DFT results

compound  space group  measured  theory  elastic constant C33 [GPa]  elastic constant C44 [GPa]  elastic constant C66 [GPa]
magnesite (magnesium carbonate)  R-3c, #167  C33 156 GPa (magnesite), C44 58.4 GPa (Brillouin scattering), C66 93 GPa (Brillouin scattering)  vdW-DF3-opt2  152  56.9  92.3
δ-aluminium oxide hydroxide  Pmn21, #31  -  HSE06+D3  383  184  138
chromium monoarsenide (CrAs)  Pnma, #62  -  vdW-DF3-opt2  165  53.6  122
niobium triselenide (NbSe3)  P21/m, #11  -  r²SCAN+D3  94.6  33.8  19.3
argutite (germanium(IV) oxide)  -  C33 599.4 GPa (rutile structure, 298 K), C44 161.5 GPa (rutile structure, 298 K), C66 258.4 GPa (single crystal, ultrasonics)  GGA-PBEsol  536  142  244
tetraberyllium boride (Be4B)  P4/nmm, #129  -  r²SCAN0  311  183  119
rutile TiO2  P42/mnm  C33 469.9 GPa (rutile, single crystal), C44 124.4 GPa (rutile, single crystal, 298 K, adiabatic), C66 194 GPa (rutile, single crystal, 293 K)  revPBE  458  112  201
B1 Fe1 O4 Pb1  Pnma, #62  -  GGA-PBEsol  138  65.8  31.3
rock-salt SrTe  Fm-3m  -  revPBE+D3  92.6  14.2  14.2
germanium (Ge)  -  C44 67 GPa (diamond, single crystal)  LAK  113  52.5  52.5
CeRu4Sb12  Im-3  -  GGA-PBEsol  219  48.9  48.9
aluminium antimonide (AlSb)  -  C44 41.5 GPa (single crystal, 298 K, adiabatic)  B3LYP  82.0  41.9  41.9
AlB2-type tantalum diboride  -  -  B3LYP  422  188  230
YLF (lithium yttrium tetrafluoride)  -  C33 156 GPa (tetragonal, single crystal, 298 K), C44 40.9 GPa (single crystal), C66 17.7 GPa (ultrasonic)  r²SCAN+D3  176  41.1  22.8
braunite Mn7SiO12  -  -  PBE0  329  82.9  59.6
skutterudite rhodium triarsenide  -  -  HSE06  261  84.1  84.1